Computed values

Task: estimate the GGA-PBEsol result for Hf3Ti3Al2 [P21/m] (2 + 2 superlattice).
Answer: formation energy -0.2 eV/atom

Q: What does r2SCAN+D3(BJ) give for USb2O6 [C2/m, no. 12]?
A: The volume is 15 Å³/atom.
When it is measured, the volume is 14.96 Å³/atom (diffraction).